Calculated properties

HSE06 run on RhRuNbSc(1 1 0) [F-43m, #216], t_film = 11.2 Å finished: vacuum work function = 4.3 eV
HSE06 run on Ga4ZrSc(0 1 0) [Imm2, #44], t_film = 13.1 Å finished: vacuum work function = 4.3 eV
r2SCAN run on BiAg5Te6(0 1 0) [C2/m, #12], t_film = 18.6 Å finished: vacuum work function = 4.9 eV
r2SCAN run on RhIr3, (0001)-cut slab, approx. thickness 11 Å, Cu instead of the outermost Ir finished: vacuum work function = 4.8 eV
r2SCAN+rVV10 run on Ti3MoC4 [R-3m], (11-20) surface, 7.6 Å film finished: vacuum work function = 4.1 eV
PBEsol run on Sc2SiS(11-20) [R-3m, #166], t_film = 7.4 Å finished: vacuum work function = 3.9 eV
vdW-DF2 run on MgGa [P-6m2], (11-20) surface, 7.9 Å film finished: vacuum work function = 3.6 eV
PBEsol run on ZnAu4LaMg2(10-10) [R-3m, #166], t_film = 3.9 Å finished: vacuum work function = 3.2 eV
PBEsol run on IrSi(0 1 0) [P2_1/c, #14], t_film = 11.4 Å finished: vacuum work function = 4.8 eV [expt.: IrSi (Pnma): work function = 5.08 eV (photoemission in UHV)]
SCAN+rVV10 run on Sn4PtIr(1 0 1) [P4/mmm, #123], t_film = 7.4 Å finished: vacuum work function = 4.3 eV
r2SCAN run on HfTi2AlN [Cmcm], (110) surface, 11.9 Å film finished: vacuum work function = 3.4 eV
r2SCAN+rVV10 run on Rh5Ru4(1 1 0) [I4/mmm, #139], t_film = 11.3 Å finished: vacuum work function = 5.2 eV